Calculated properties

Calculations on RbPCl6 (space group C2/m) with r2SCAN yield a formation energy per atom of -1.09 eV/atom.

Calculations on LiIrS2 (space group P-3m1, #164) with HISS (remark: without LO-TO splitting) yield a highest Γ-point phonon frequency of 356 cm-1.

With PBEsol, we obtain for Cs3Rb5S4 (space group Pm) a static dielectric constant ε0 of 10.0.

Calculations on L12 NiPt3 (space group Pm-3m, #221) with LDA (remark: doubtful) yield a net spin moment of 0.26 μB per atom.

Calculations on SrCu2O2 (space group I41/amd) (+0.8% uniaxial strain along [110]) with PBEsol yield a lowest optical-branch frequency at the BZ center (negative for an imaginary mode) of 51.43 cm-1, a relative permittivity εr (electronic contribution, averaged over directions) of 6.262 and an orientationally averaged refractive index in the long-wavelength limit of 2.502.

With r2SCAN, we obtain for Mg3Y2Hf (space group P4/mmm) a density of electronic states g(E) within roughly 0.2 eV on either side of the Fermi level of 0.900 states/eV per atom, an isotropically averaged Drude plasma energy of 2.276 eV, a free-carrier plasma energy in the ab plane of 2.470 eV, a c-axis Drude plasma frequency of 1.826 eV, a mean ρ0 × λ over crystal directions of 26.42 10⁻¹⁶ Ω m² and a basal-plane resistivity scaling figure of merit (ρ0λ) of 22.23 10⁻¹⁶ Ω m².

Calculations on BaMgAl (space group I4/mmm, #139) with vdW-DF3-opt2 yield a formation energy per atom of -0.16 eV/atom.

Measurements on Ag2CdGeS4 (Pna21) find an optical gap of 2.32 eV (at an unstated temperature, by diffuse reflectance spectroscopy). Calculations on Ag2CdGeS4 (space group I-4) with r2SCAN+rVV10 yield a calculated minimum vertical band gap of 1.215 eV.

Calculations on WPtCuZn (space group F-43m) with GAM yield a formation energy per atom of 0.26 eV/atom.

Calculations on Ta2ZnAl (space group Amm2) (+3% biaxial strain in the (001) plane) with PET-MAD-S 1.6 (machine-learned potential) yield a lowest optical-branch frequency at the BZ center (negative for an imaginary mode) of 75.55 cm-1.

With BLYP, we obtain for NaLi2Nb3O6 (space group Cm, #8) a calculated Eg of 1.66 eV.

With r2SCAN+D3(BJ), we obtain for A15 Mo3Sn (-2% biaxial strain in the (001) plane) a volume of 15.9 Å3/atom.

Calculations on TiIrCoGe (space group I-4m2, #119) with LDA yield a volume of 12.9 Å3/atom.

Calculations on LaTiPt2Ge2 (space group P-3m1, #164) with PBEsol (remark: doubtful) yield a phonon-limited in-plane resistivity ρab at room temperature of 55.86 micro-ohm cm, a phonon contribution to the c-axis resistivity at room temperature of 49.31 micro-ohm cm, an electron-phonon coupling strength λ of 0.455 and an electron mean free path (EMFP) at room temperature of 4.123 nm.

With PBEsol, we obtain for CdPt5P (space group P4/mmm, #123) (on the lattice of MgPt5P) a lowest optical-branch frequency at the BZ center (negative for an imaginary mode) of 67.53 cm-1.

With PBEsol, we obtain for Sr2Br3Cl (space group P-4m2, #115) a hole conductivity effective mass (directional harmonic mean) of 0.859 m_e, a G_VRH of 10.77 GPa, a Hill Young's modulus EH of 29.15 GPa, a highest Gamma-point phonon wavenumber of the calculated cell of 150.0 cm-1, a ΔE_mix vs. Fm-3m SrCl2 and Fm-3m SrBr2 of 11.03 meV/atom and a Poisson's ratio from the Hill-averaged bulk and shear moduli of 0.353.

With PET-OMAD-S (machine-learned potential), we obtain for Al5N4P (space group Imm2, #44) a K0 of 160 GPa.

With r2SCAN+D3(BJ), we obtain for MgCdO2 (space group R3m, #160) (remark: without LO-TO splitting) a highest Γ-point phonon frequency of 578 cm-1.

Calculations on Sr2InO4 (space group I4/mmm, #139) with HSE06 (remark: without LO-TO splitting) yield a highest Γ-point phonon frequency of 695 cm-1.

Calculations on BaYAgS2Se (space group Cmcm, #63) with CAM-B3LYP yield a lowest optical-branch frequency at the BZ center (negative for an imaginary mode) of 30.49 cm-1.

Calculations on SrCa2LaNi (space group P4/mmm, #123) with PBEsol yield an elastic stiffness constant C33 of 66.13 GPa, an elastic stiffness constant C44 of 19.12 GPa, a Poisson's ratio from the Hill-averaged bulk and shear moduli of 0.252, a polycrystalline longitudinal sound velocity of 3.856 km s⁻¹, a S-wave velocity of the polycrystalline material of 2.221 km s⁻¹ and a Debye temperature from elastic constants of 225.2 K.

With PET-OMat-S (machine-learned potential), we obtain for CuPt-ordered Ga2AsP (space group R3m) a volume of 22.3 Å3/atom.

Calculations on AuRhS2 (space group R-3m) with r2SCAN yield a K0 of 116 GPa.

With r2SCAN, we obtain for Sc4CS2 (space group Cmmm, #65) a density of electronic states g(E) within roughly 0.2 eV on either side of the Fermi level of 0.472 states/eV per atom.